- ScGa3O6 (space group R3): DFT (PBEsol) unit-cell parameter a 5.135 Å, lattice constant c 13.78 Å, calculated density 5.540 g cm⁻³, mean NN distance 1.964 Å
- Rb2VW5O18 (space group Cmmm): PBE+U unit-cell parameter a 7.499 Å, unit-cell edge length b 12.93 Å, lattice constant c 7.736 Å
- GaAl3N4 (space group P-4m2), at 5 GPa: DFT (PBEsol) unit-cell parameter a 3.095 Å, lattice constant c 8.723 Å, calculated density 4.107 g cm⁻³, mean NN distance 1.886 Å, minimum first-shell coordination distance d_min of N 1.877 Å, maximum first-shell bond length around nitrogen 1.928 Å
- VPtS2Se2 (space group C2/m), +2% uniaxial deformation along [001]: PBE+D3(BJ) unit-cell parameter a 11.93 Å, unit-cell edge length b 3.452 Å, lattice constant c 6.249 Å, calculated density 6.864 g cm⁻³, mean NN distance 2.424 Å, minimum first-shell coordination distance d_min of Pt 2.391 Å
- ordered Si3.5Ge1.5C2 (space group Imm2), ε_biax = +3% in the (001) plane: DFT (PBEsol) unit-cell parameter a 3.388 Å, unit-cell edge length b 24.68 Å, lattice constant c 4.872 Å, calculated density 3.769 g cm⁻³, mean NN distance 2.040 Å, minimum first-shell coordination distance d_min of Ge 2.303 Å
- Sr2Cu2SiGe (space group Pmm2): DFT (PBEsol) unit-cell parameter a 4.102 Å, unit-cell edge length b 4.608 Å, lattice constant c 7.101 Å, calculated density 4.986 g cm⁻³, mean NN distance 2.658 Å
- Hf3P2S3 (space group P-62m): DFT (PBEsol) unit-cell parameter a 7.023 Å, lattice constant c 3.499 Å, calculated density 7.706 g cm⁻³, mean NN distance 2.537 Å
- wurtzite silicon carbide, -2.25% uniaxial deformation along [11-20]: DFT (PBEsol) unit-cell parameter a 3.071 Å, lattice constant c 5.060 Å, calculated density 3.267 g cm⁻³, mean NN distance 1.868 Å, minimum first-shell coordination distance d_min of C 1.868 Å, maximum first-shell bond length around carbon 1.895 Å [measured: unstrained SiC (2H wurtzite, P63mc): density = 3.2 g/cm³ (single crystal, X-ray density, X-ray diffraction); unstrained SiC (2H, P63mc): a = 3.081, c = 5.037 Å (300 K)]
- HfWN2 (space group P-6m2): DFT (PBEsol) unit-cell parameter a 2.941 Å, lattice constant c 5.669 Å, calculated density 15.26 g cm⁻³, mean NN distance 2.175 Å
- FeSi-type cobalt monogermanide: r2SCAN meta-GGA unit-cell parameter a 4.579 Å, calculated density 9.104 g cm⁻³, mean NN distance 2.356 Å, minimum first-shell coordination distance d_min of Co 2.356 Å, maximum first-shell bond length around cobalt 2.808 Å [measured: a = 4.639 Å (cubic B20 (FeSi type), 300 K, powder x-ray diffraction); CoGe (Ni3Sn4 type, C2/m): density = 8.24 g/cm³ (pycnometric)]
- Mg7Ti (space group P-6m2), ε_biax = -0.75% in the (0001) plane: DFT (PBE) unit-cell parameter a 6.308 Å, lattice constant c 5.028 Å, calculated density 2.089 g cm⁻³, mean NN distance 3.088 Å, minimum first-shell coordination distance d_min of Ti 3.072 Å, maximum first-shell bond length around titanium 3.154 Å
- IrCo3 (space group Cmmm), ε_biax = -1.5% in the (001) plane: DFT (PBEsol) unit-cell parameter a 4.988 Å, unit-cell edge length b 6.970 Å, lattice constant c 2.586 Å, calculated density 13.63 g cm⁻³, mean NN distance 2.494 Å, minimum first-shell coordination distance d_min of Ir 2.494 Å
- Cu4In3Sn (space group Pmm2), +1.2% uniaxial deformation along [001]: r2SCAN meta-GGA unit-cell parameter a 3.497 Å, unit-cell edge length b 4.084 Å, lattice constant c 9.926 Å, calculated density 8.403 g cm⁻³, mean NN distance 2.638 Å, minimum first-shell coordination distance d_min of Sn 2.752 Å
- In2NAs (space group R3m), -1% uniaxial deformation along [0001]: r2SCAN meta-GGA unit-cell parameter a 3.910 Å, lattice constant c 38.80 Å, calculated density 6.178 g cm⁻³, mean NN distance 2.319 Å, minimum first-shell coordination distance d_min of In 2.155 Å, maximum first-shell bond length around indium 2.580 Å
- demicheleite-(Br) (bismuth sulfobromide) (space group Pnma), ε_biax = -1% in the (010) plane: PBE+D3(BJ) unit-cell parameter a 8.073 Å, unit-cell edge length b 4.082 Å, lattice constant c 9.612 Å, calculated density 6.730 g cm⁻³, mean NN distance 2.768 Å, minimum first-shell coordination distance d_min of Bi 2.629 Å [measured: BiSBr (Pnma): a = 8.155, b = 4.064, c = 9.86 Å (powder X-ray diffraction, on the paper's own axes); unstrained BiSBr (Pnma): density = 6.83 g/cm³ (298 K, X-ray)]
- LaRh3Ga2 (space group P6/mmm), +2% biaxial strain in the (0001) plane: DFT (PBEsol) unit-cell parameter a 5.684 Å, lattice constant c 3.749 Å, calculated density 9.294 g cm⁻³, mean NN distance 2.623 Å, minimum first-shell coordination distance d_min of Ga 2.491 Å, maximum first-shell bond length around gallium 2.491 Å